{"formula": "Mn2Ni3Au3", "sg": "Pmmm", "xc": "r2SCAN meta-GGA", "remark": "doubtful", "spin polarization ratio near the Fermi energy [%]": -30.88}
{"formula": "Fe7Ni", "sg": "Pmmm", "case": "-1.5% biaxial strain in the (001) plane", "xc": "DFT (PBEsol)", "electronic density of states near the Fermi level (within about 0.2 eV) [states/eV per atom]": 1.188, "spin polarization ratio near the Fermi energy [%]": -8.89, "highest spin moment of any atom [Bohr magnetons]": 2.513, "strain energy [meV/atom]": 6.125, "average in-plane stress (tensile positive) [GPa]": -6.065}
{"formula": "SrRhO6I", "sg": "P312, #149", "xc": "SevenNet-0+D3(BJ) (machine-learned potential)", "arithmetic mean of the Voigt and Reuss shear moduli [GPa]": 34.67, "Young's modulus (Voigt–Reuss–Hill average) [GPa]": 92.04, "C11 [GPa]": 178.4, "C12 [GPa]": 105.4, "C13 [GPa]": 58.52, "C33 [GPa]": 85.84}
{"formula": "6H-SiC", "case": "[1-100]–[11-20] shear strain: +0.75%", "lab value": "unstrained SiC (6H, P63mc): refractive index = 2.6 (visible range)", "xc": "r2SCAN meta-GGA", "lowest photon energy hν with α ≥ 10 μm⁻¹ [eV]": 5.058, "589 nm reflectivity [%]": 20.44, "n(589 nm)": 2.650, "optical extinction coefficient at a wavelength of 589 nm": 0.000, "n(193 nm)": 3.968, "optical extinction coefficient at a wavelength of 193 nm": 1.240}
{"formula": "VSn3Se8", "sg": "P-3m1, #164", "case": "-2.25% equibiaxial strain in (0001), other strain components zero", "xc": "HSE06+D3(BJ)", "magnetic moment per atom [Bohr magnetons per atom]": 0.08}
{"formula": "CdHg4Se2Te3", "sg": "C2/m, #12", "xc": "r2SCAN meta-GGA", "remark": "doubtful: it includes the strain energy of another functional's geometry", "ΔHf [eV atom⁻¹]": -0.14}
{"formula": "Na4Y2ScInS8", "sg": "C2/m, #12", "case": "+3% equibiaxial strain in (100), other strain components zero", "xc": "r2SCAN meta-GGA", "median energy of optical transitions [eV]": 6.042, "strain energy [meV/atom]": 13.64, "average in-plane stress (tensile positive) [GPa]": 3.200}
{"formula": "Ga2RuIr", "sg": "Fm-3m, #225", "xc": "HSE06 hybrid DFT", "remark": "doubtful", "mean magnitude of the group velocity on the Fermi surface [10⁵ m/s]": 11.86}
{"formula": "half-Heusler YNiBi", "case": "-2% (001) biaxial strain", "xc": "DFT (PBEsol)", "volume per atom [A^3/atom]": 21.1}
{"formula": "CdAsP", "sg": "C2, #5", "xc": "DFT (PBEsol)", "volume per atom [A^3/atom]": 20.4}
{"formula": "ZrV2S4", "sg": "Cm, #8", "case": "keeping the ZrV2Se4 lattice", "xc": "DFT (PBEsol)", "electronic density of states near the Fermi level (within about 0.2 eV) [states/eV per atom]": 0.501, "spin polarization ratio near the Fermi energy [%]": 1.96, "highest spin moment of any atom [Bohr magnetons]": 2.018}
{"formula": "Ge6Si5C3", "sg": "Cm, #8", "case": "pressurized to 2 GPa", "xc": "PET-OMAD-S (machine-learned potential)", "volume per atom [A^3/atom]": 16.2}
{"formula": "Ti3Rh2NiGa2Al", "sg": "Amm2, #38", "xc": "SevenNet-0 (machine-learned potential)", "bulk modulus K [GPa]": 140}
{"formula": "RbLi2BrCl2", "sg": "Immm, #71", "case": "+0.8% axial strain in the [010] direction", "xc": "HSE06+BSE", "binding energy E_bind of the lowest momentum-direct exciton [eV]": 0.885, "lowest dipole-allowed exciton energy [eV]": 5.208, "refractive index at 589 nm including excitonic effects": 1.827}
{"formula": "HfZrTiN2", "sg": "Cm", "xc": "r2SCAN meta-GGA", "volume per atom [A^3/atom]": 13.2}
{"formula": "ordered W1.5Mo1.5Ni", "sg": "P4mm, #99", "case": "[001]–[110] shear strain: +1.5%", "xc": "r2SCAN+rVV10", "electronic density of states near the Fermi level (within about 0.2 eV) [states/eV per atom]": 0.758, "strain energy [meV/atom]": 1.515, "τ_shear [GPa]": 2.272}
{"formula": "Sn2PtTe6", "sg": "P-3m1", "xc": "BEEF-vdW", "calculated VBM–CBM gap [eV]": 0.00}
{"formula": "Co6NiPd", "sg": "Pm", "xc": "EAM (force field)", "volume per atom [A^3/atom]": 11.6}
{"formula": "Cr3SiP", "sg": "Cmcm, #63", "xc": "PBEsol+DMFT", "largest persistent d-electron local moment in the paramagnet [Bohr magnetons]": 0.524, "maximum equal-time d-shell moment [Bohr magnetons]": 2.029, "m*/m_band": 1.417}
{"formula": "layered hexagonal MgMoN2", "xc": "PET-OMat-S (machine-learned potential)", "ΔHf [eV atom⁻¹]": -0.95}
{"formula": "AgCo4", "sg": "I4/m, #87", "case": "+3% equibiaxial strain in (001), other strain components zero", "xc": "EAM (force field)", "strain energy [meV/atom]": 21.81, "average in-plane stress (tensile positive) [GPa]": 8.836}
{"formula": "Pt5AgSe", "sg": "P4/mmm, #123", "xc": "DFT (PBEsol)", "remark": "without LO-TO splitting", "highest optical phonon frequency at Γ [cm^-1]": 199}
{"formula": "Ba3MnBi2O9", "sg": "P-3m1, #164", "xc": "CHGNet 0.3.0 (machine-learned potential)", "frequency of the lowest Γ-point optical mode (negative values denote imaginary frequencies) [cm^-1]": -73.95}
{"formula": "Pb3ZrTiRuO9", "sg": "Amm2, #38", "case": "-1.2% (100) biaxial strain", "xc": "r2SCAN meta-GGA", "longest Zr bond length in the first coordination shell [Å]": 2.145, "(100) out-of-plane strain [%]": 0.845}
{"formula": "Pd3Pt2Ni3", "sg": "R3m", "case": "at 12 GPa", "xc": "MACE-MPA-0 (machine-learned potential)", "volume per atom [A^3/atom]": 13.3}
{"formula": "Ir7Pb", "sg": "Fm-3m", "xc": "DFT (PBEsol)", "volume per atom [A^3/atom]": 15.0}
{"formula": "C4H10N2O4", "sg": "Pccn, #56", "case": "+1% (010) biaxial strain", "xc": "r2SCAN+D3(BJ)-ATM", "calculated direct gap Eg,dir [eV]": 5.664}
{"formula": "NiFe", "sg": "R-3m", "lab value": "NiFe (P4/mmm): volume = 11.49 Å³/atom (diffraction)", "xc": "DFT (PBEsol)", "volume per atom [A^3/atom]": 10.7}
{"formula": "Mn3NbCd8", "sg": "P3m1, #156", "case": "pressurized to 10 GPa", "xc": "DFT (PBEsol)", "calculated VBM–CBM gap [eV]": 0.00}
{"formula": "Ta4W5", "sg": "I4/mmm, #139", "xc": "MACE-MPA-0 (machine-learned potential)", "bulk modulus K [GPa]": 312}
{"formula": "C12H8N4O2", "sg": "C2/m", "xc": "rVV10", "ΔHf [eV atom⁻¹]": -0.08}
{"formula": "CdZn5S5Se", "sg": "P3m1", "xc": "DFT (PBEsol)", "ΔHf [eV atom⁻¹]": -0.74}